Calculated properties

compound  symmetry  functional  remark  result  lab value
Ba<sub>2</sub>BiZnS<sub>5</sub>  No. 36  r2SCAN+rVV10  -  mean net atomic charge of Ba from Bader analysis 1.48 e; mean net atomic charge of Bi from Bader analysis 1.40 e; mean net atomic charge of Zn from Bader analysis 0.91 e; mean net atomic charge of S from Bader analysis -1.06 e  -
CaCu<sub>3</sub>  No. 166  r2SCAN  -  bulk modulus B 85 GPa  -
KPbTbCl<sub>6</sub>  No. 163  r2SCAN+rVV10  4f levels left out  energy above the convex hull 51 meV/atom; crystal density 3.59 g/cm³; formation enthalpy with spin-orbit coupling -2.157 eV/atom  -
Y<sub>2</sub>RuIrGe<sub>2</sub>  No. 26  r2SCAN  -  electronic DOS at the Fermi energy 0.44 per eV per atom  -
Sr<sub>3</sub>ZnPtO<sub>6</sub>  No. 167  r2SCAN  -  conduction-band density-of-states effective mass 21 mₑ; N<sub>c</sub> at 300 K 2.5e+21 per cm³; energy offset of the second conduction band from the first 0.00 eV; effective mass of holes 2.2 mₑ; hole density-of-states effective mass 4.8 mₑ; hole effective density of states (Nv) at 300 K 2.6e+20 per cm³  -
Tutton salt Rb<sub>2</sub>Co(SeO<sub>4</sub>)<sub>2</sub>·6H<sub>2</sub>O  -  r2SCAN+U  -  unsigned quadrupole coupling constant (QCC) of Co 106 MHz; highest nuclear quadrupole resonance frequency of cobalt 22.5 MHz; selenium electric field gradient (V<sub>zz</sub>) -1.53 ×10²¹ V/m²; selenium electric field gradient (EFG) asymmetry parameter 0.76  -
Ba<sub>8</sub>Ag<sub>2</sub>P  No. 12  r2SCAN  -  electron occupation of the 5p subshell per barium atom 6.0; barycentre of the filled part of the Ba 5p band referenced to the Fermi energy -14.61 eV; electron occupation of the 4d subshell per silver atom 9.9; barycentre of the filled part of the Ag 4d band referenced to the Fermi energy -4.91 eV; electron occupation of the 3p subshell per phosphorus atom 5.0; barycentre of the filled part of the P 3p band referenced to the Fermi energy -1.99 eV  -
Ca<sub>3</sub>Ni<sub>6</sub>GaB<sub>2</sub>  No. 166  r2SCAN  -  400–700 nm absorption cross section per volume of a sphere in water in the small-particle limit 24 μm²/μm³; 700–1350 nm absorption cross section per volume of a sphere in water in the small-particle limit 5.9 μm²/μm³  -
Ag<sub>3</sub>Ni<sub>2</sub>RhO<sub>6</sub>  No. 12  r2SCAN+U  -  local magnetic moment on Ni 1.51 Bohr magnetons; local magnetic moment on Rh -0.53 Bohr magnetons  -
tetradymite (Bi2Te2S)  R-3m  GW (G0W0@r2SCAN)  -  computed bandgap energy 0.85 eV  band gap 0.22 eV (polycrystal, from the Seebeck coefficient against temperature)
Na2Sn(C2O4)2  C2/c  r2SCAN  -  mean Bader atomic volume of sodium 8.8 Å3; mean Bader atomic volume of tin 23.8 Å3; mean Bader atomic volume of carbon 4.7 Å3; mean Bader atomic volume of oxygen 16.0 Å3  -
YAu<sub>2</sub>Zn<sub>3</sub>  No. 12  r2SCAN  -  hyperbolic window width 0.00 eV; ⟨ε<sub>2</sub>^inter⟩ (800–2500 nm) 50  -